| formula | space group | case | theory | remark | result | lab value |
|---|---|---|---|---|---|---|
| anatase hafnium(IV) oxide | - | - | CHGNet 0.3.0 (machine-learned potential) | - | volume per atom 14.2 Å3/atom | HfO2 (P21/c): volume 11.53 Å³/atom (diffraction) |
| A15 Mo3Ga | Pm-3n | -1.2% biaxial strain in the (110) plane | PET-OMAD-S (machine-learned potential) | - | volume per atom 14.6 Å3/atom | unstrained Mo3Ga (Pm-3n): volume 15.06 Å³/atom (40 K, diffraction) |
| Al5BN3P3 | Cm | at 3 GPa | PET-OMat-S (machine-learned potential) | - | volume per atom 13.8 Å3/atom | - |
| ScAlN2 | P4/mmm | -2% biaxial strain in the (001) plane | GW (G₀W₀@PBE) | - | calculated lowest direct bandgap 1.641 eV | - |
| hexagonal Na3Sb | P63/mmc | +0.75% biaxial strain in the (0001) plane | HSE06 | - | calculated electronic band gap 1.03 eV | unstrained Na3Sb (α, P63/mmc): band gap 1.1 eV |
| half-Heusler yttrium platinum bismuth | - | biaxial ε<sub>∥</sub> = -4.5%, (111) plane | r2SCAN | - | volume per atom 23.8 Å3/atom | - |
| In4Se3S | P3m1 | - | LDA | doubtful: the gap is so narrow that the bands may be inverted | m<sub>e</sub>* 0.06 m_e | - |
| Se<sub>2</sub>MoO<sub>9</sub> | P-3m1, trigonal | - | BLYP | doubtful | near-Fermi-level density of states (DOS, window half-width ≈ 0.4 eV) 0.683 states/eV per atom | - |
| SnSi<sub>4</sub>Ge<sub>5</sub> | Cm, monoclinic | uniaxially strained by -3% along [001], zero transverse strain | HSE06@PBE | - | calculated lowest direct bandgap 1.119 eV | - |
| InAu<sub>2</sub>Sb | P-6m2, hexagonal | - | r2SCAN | - | near-Fermi-level density of states (DOS, window half-width ≈ 0.2 eV) 0.339 states/eV per atom; Fermi velocity averaged over the Fermi surface 9.678 10⁵ m/s | - |
| SnGeBi<sub>4</sub>Te<sub>8</sub> | - | two-dimensional (2D) nanosheet, biaxial in-plane strain ε = +3.6% | revTPSS | - | electron affinity χ 4.78 eV | - |
| BaY<sub>2</sub>HfO<sub>6</sub> | R32, rhombohedral | - | PBEsol | - | m<sub>e</sub>* 0.48 m_e | - |
| K<sub>4</sub>AgAuBi<sub>2</sub> | C2/m, monoclinic | biaxial ε<sub>∥</sub> = -1%, (100) plane | PBE+D3(BJ) | - | volume per atom 33.8 Å3/atom | - |
| Ruddlesden–Popper Sr<sub>3</sub>V<sub>2</sub>O<sub>7</sub> | - | under uniaxial strain of -2% in the [001] direction | PBEsol | - | volume per atom 12.0 Å3/atom | - |
| 2H-SiGe | - | - | PBEsol | - | shear modulus (VRH average) 52.99 GPa; Young's modulus (Voigt–Reuss–Hill average) 130.4 GPa; relative energy E<sub>rel</sub> (reference: P3m1 structure) 10.37 meV per atom; Poisson's ratio from the Hill-averaged bulk and shear moduli 0.231; empirically estimated Vickers hardness 8.001 GPa | - |
| Na<sub>3</sub>LiS<sub>4</sub> | P3m1, trigonal | biaxial ε<sub>∥</sub> = +1%, (0001) plane | LDA | - | volume per atom 19.5 Å3/atom | - |